Q: What does r2SCAN give for BiIrS (space group P2₁3)?
A: The shear modulus is 82 GPa and the E is 205 GPa.

Task: estimate the r2SCAN result for the (100) face of CuSn₂Sb₃ (space group Cc).
Answer: surface energy σ 0.49 J m⁻²

Q: What does r2SCAN give for NbCo₄Ga₃ (space group Im3̄m)?
A: The shear modulus is 92 GPa and the E is 233 GPa.

Q: What does r2SCAN give for HfTi₂Mn (space group Immm)?
A: The shear modulus is 74 GPa and the E is 188 GPa.

Task: estimate the the study of a defect (r2SCAN+rVV10, against HSE06's band edges) result for a zinc interstitial defect in Ag₃InGa₂Se₆ (space group I4̄).
Answer: mid-gap defect formation energy in the most favourable chemical-potential limit 1.90 eV and midgap interstitial formation energy E_form relative to the elemental phase 0.70 eV

Task: estimate the r2SCAN+rVV10 result for the (112) face of GaAlSb₂ (space group P4̄m2).
Answer: ionization potential 4.89 eV

Q: What does band alignment in G0W0 (on r2SCAN's bands) give for the (100) face of Ra₃SrTi₄O₁₂ (space group I4mm) (remark: from the mean of two faces 3.8 eV apart; a learned potential puts a cut that couldn't be used 0.20 J/m² lower; the crystal distorts in a learned potential)?
A: The G0W0 ionization potential is 5.63 eV and the electron affinity χ of the lowest-energy surface from G_0W_0 is 2.05 eV.

Q: What does r2SCAN give for HfZr2Mn8Al (space group Cm)?
A: The shear modulus is 70 GPa and the E is 161 GPa.

Q: What does HSE06+D3 give for SrBi₄Te₇ (space group P3̄m1)?
A: The average volume per atom is 32.9 Å³/atom.

Q: What does r2SCAN give for Sr₂NiGe₃ (space group Fmmm)?
A: The lowest antisite pair formation energy is 0.40 eV.

Task: estimate the r2SCAN+rVV10 result for a neutral tellurium monovacancy in TlGe₃SbTe₅ (space group Cm).
Answer: total magnetic moment change ΔM upon vacancy formation 0.00 Bohr magnetons

Task: estimate the r2SCAN result for PrNi₄B (space group P6/mmm).
Answer: B0 161 GPa

Q: What does r2SCAN give for the (010) face of TiCo₅ (space group Cmmm)?
A: The surface energy σ is 2.33 J m⁻².

Q: What does HSE06 with spin-orbit coupling where it matters, at 300 K give for SrZn₂P₂ (space group P3̄m1)?
A: The HSE06 hole DOS mass is 0.48 m_e.

Task: estimate the r2SCAN+rVV10 result for GeS₃ (space group P2₁/m).
Answer: average volume per atom 22.5 Å³/atom

Task: estimate the r2SCAN result for the (110) face of CeIn₃ (space group Pm3̄m).
Answer: surface energy σ 0.91 J m⁻²

Task: estimate the r2SCANh result for Zn₂TaN₃ (space group Cmc2₁).
Answer: net magnetic moment μ 0.00 μB per atom

Q: What does r2SCAN give for KLaSi(CN2)4 (space group P21212)?
A: The E_form is -0.61 eV per atom.

Experiment gives Mn3O4 (I41/amd) a formation enthalpy of -329.5 kcal/mol (298 K, solid-electrolyte EMF).
Task: estimate the HSE06 result for alpha-Mn₃O₄.
Answer: E_form -1.97 eV per atom

Task: estimate the r2SCANh result for YCu₁₈Sc₁₇O₃₆ (space group P3̄m1).
Answer: E_form -2.63 eV per atom

Task: estimate the RPA on RPBE's orbitals, for r2SCAN's lowest face result for NbBe₄ (space group I4/mmm).
Answer: surface energy γ (RPA) 2.80 J m⁻²

Q: What does PBEsol give for Nb₃Cu₂ (space group I4/mmm)?
A: The average volume per atom is 15.3 Å³/atom.

Measurements on HfO2 (P21/c) find a band gap of 5.9 eV.
Q: What does r2SCAN give for monoclinic HfO₂ (space group P2₁/c)?
A: The calculated bandgap is 4.59 eV.

Task: estimate the r2SCAN result for the (001) face of BaCe₂O₄ (space group Pnma) (remark: on (001), with the saddle 0.27 eV below the gas).
Answer: r²SCAN barrier height Eb for dissociative chemisorption of gaseous NH₃ 0.00 eV

Q: What does r2SCAN give for the (101) face of BaPtZn (space group Pnma)?
A: The work function Φ is 2.26 eV.

Q: What does an optimally tuned hybrid (PBE-based) give for Mg2CdZn2Te5 (space group C2)?
A: The tuned short-range Hartree–Fock exchange fraction is 38.4 % and the WF spread Ω for the orbital used to tune the hybrid is 3.01 Å².

Task: estimate the r2SCAN result for the (001) surface of Ba3In2O5F2 (space group I4/mmm).
Answer: ionization potential 3.46 eV

Q: What does r2SCAN give for Sc₂GeS (space group R3̄m)?
A: The E_form is -1.52 eV per atom.

Task: estimate the r2SCAN result for the (010) face of LiTa₅Ru₆ (space group Immm).
Answer: work function Φ 3.91 eV

Q: What does DD-r2SCANH with spin-orbit coupling give for Pb₂ZrTiO₆ (space group I4mm)?
A: The DD-r2SCANH minimum direct gap minus fundamental gap is 0.46 eV.

Q: What does r2SCAN give for the (111) face of Ti₃Ta₂B₆ (space group Cmmm)?
A: The surface energy σ is 3.31 J m⁻².

Task: estimate the r2SCAN+rVV10 result for UAuSb₂ (space group P4/nmm).
Answer: elongation of the Wulff polyhedron 1.05, flatness of the Wulff construction 1, mean surface energy of the equilibrium morphology 1.04 J m⁻², formation energy E_f of 5 nm NPs -0.281 eV per atom, degree of sphericity of the equilibrium crystal habit 0.97 and A({001})/A_total from the Wulff construction 1.7 %